Computed values

GeGaSbS$_4$ in I-4m2, #119 / LDA / energy of formation: -0.3 eV per atom
La$_2$RhIn$_8$ in P4/mmm, #123 / PET-OMat-S (machine-learned potential) / energy of formation: -0.5 eV per atom
tetragonal SrZrO$_3$ / PBE / energy of formation: -3.3 eV per atom [observed: SrZrO3 (orthorhombic perovskite, Pnma): formation enthalpy = -1768 kJ/mol (powder, 298.15 K, emf third-law analysis combined with binary oxide data)]
Mn$_6$IrNiN$_2$ in P4/mmm, #123 / PBE / energy of formation: -0.1 eV per atom
YSc6InN8 in C2/m / SevenNet-0 (machine-learned potential) / energy of formation: -1.6 eV per atom
Ag$_2$PdSn in F-43m, #216 / PBEsol / energy of formation: -0.2 eV per atom
ordered Sb$_{0.5}$P$_{1.5}$Al in P3m1, #156 / MACE-MPA-0 (machine-learned potential) / energy of formation: -0.3 eV per atom
ordered In$_{0.5}$Ga$_{0.5}$O in R3m, #160 / PBE+D3(BJ) / energy of formation: -1.2 eV per atom